Cu(IO3)2·2H2O (P21/c): calculated and measured properties

### Volume
| source | value | notes |
|---|---|---|
| measured | 11.73 Å³/atom | diffraction |
| r2SCAN+rVV10 | 11.25 Å³/atom | calculated |